Simulation summary

According to PBEsol, AsAuO2 in P21/m, No. 11 (remark: without LO-TO splitting) has an ω_max(Γ) of 637 cm⁻¹.
According to PBEsol, K3InBr4 in I4/mmm (+2.4% biaxial strain in the (001) plane) (remark: without LO-TO splitting) has an ω_max(Γ) of 125 cm⁻¹.
At the r2SCAN level, Ga3P2Sb in I-4m2, No. 119 (at 3 GPa) (remark: without LO-TO splitting) shows an ω_max(Γ) of 367 cm⁻¹. Experiment gives Ga3P2Sb (alloy, F-43m) a highest zone-centre phonon of 335 cm⁻¹ (film, Raman scattering).
At the r2SCAN level, In3AlAs4 in Pm (remark: without LO-TO splitting) shows an ω_max(Γ) of 339 cm⁻¹.
According to PET-OMat-S (machine-learned potential), Ga2GdIr2 in I4/mmm, No. 139 (-1% uniaxial strain along [001]) (remark: without LO-TO splitting) has an ω_max(Γ) of 265 cm⁻¹.
According to r2SCAN, GeIrSi3V3 in R3, No. 146 (on the lattice of Co3IrGeSi3) (remark: without LO-TO splitting) has an ω_max(Γ) of 538 cm⁻¹.
At the r2SCAN+D3(BJ) level, Pt2Se4Te2Ti in P-3m1, No. 164 (-2% uniaxial strain along [11-20]) (remark: without LO-TO splitting) shows an ω_max(Γ) of 284 cm⁻¹.
At the PBEsol level, KLiSe in P4/nmm, No. 129 (remark: without LO-TO splitting) shows an ω_max(Γ) of 375 cm⁻¹.